DFT results

Crystal & Space group & System & Functional & V/N [Å³ per atom] & experimental value \\
\hline
MoB & I4$_1$/amd, No. 141 & - & GGA-PBEsol & 10.2 & volume = 10.23 Å³/atom (diffraction) \\
W4RuRhAg2 & P4/mmm & 1 + 1 superlattice & PET-MAD-S 1.6 (machine-learned potential) & 15.3 & - \\
LaNiSnGe & Cmcm & - & PET-OMat-S (machine-learned potential) & 21.8 & - \\
SnPb$_2$MgSe$_2$S$_2$ & P2$_1$/m, No. 11 & (2,2) superlattice & GGA-PBEsol & 24.6 & - \\